Computed values

crystal & symmetry & system & theory & result & lab value \\
\hline
tetragonal SrAl4 & I4/mmm & uniaxially strained by +3% along [001] & DFT-PBE & cell length a 4.421 Å; unit-cell edge length c 11.60 Å; density 2.865 g cm⁻³; average nearest-neighbor distance 2.835 Å; shortest Al–neighbor distance in the first coordination shell 2.683 Å; longest Al bond length in the first coordination shell 2.704 Å & unstrained SrAl4 (I4/mmm): a = 4.461, c = 11.209 Å, density = 2.948 g/cm³ (X-ray density) \\
WTeSe & - & nanosheet, lattice fixed to that of WTeS & DFT-PBEsol & lowest q = 0 optical phonon frequency ν_opt (minus sign if imaginary) 86.61 1/cm & - \\
cubic SnSi7 & P-43m & (001) biaxial strain, ε = -1% & DFT-PBE & density 2.993 g cm⁻³; average nearest-neighbor distance 2.405 Å; shortest Sn–neighbor distance in the first coordination shell 2.537 Å; longest Sn bond length in the first coordination shell 2.537 Å; relative change in the (001) interplanar spacing 0.767 % & - \\
rhombohedral silver(I) nitrate & R-3c & - & HSE06@PBE & calculated minimum direct band gap 3.632 eV & - \\
Zr3Si3N8 & R3 & - & HSE06@PBE & calculated minimum direct band gap 3.858 eV & - \\
BaV2Nb2O9 & Cmc21 & - & DFT-r2SCAN & net magnetic moment μ 0.3 μB/atom & - \\
rhombohedral Ga5PSb4 & R3m & - & PET-OMat-S (machine-learned potential) & cell volume per atom 28 Å3/atom & - \\
cubic BZO & Pm-3m & (111) biaxial strain, ε = -2% & DFT-PBE & calculated minimum direct band gap 3.273 eV & unstrained BaZrO3 (cubic perovskite, Pm-3m): smallest direct gap = 4.86 eV (UV-visible transmittance) \\